Si2H6S (Pbcn): calculated and measured properties

Volume
- calculated, r²SCAN+rVV10: 13.56 Å³/atom
- experiment: 14.48 Å³/atom (diffraction)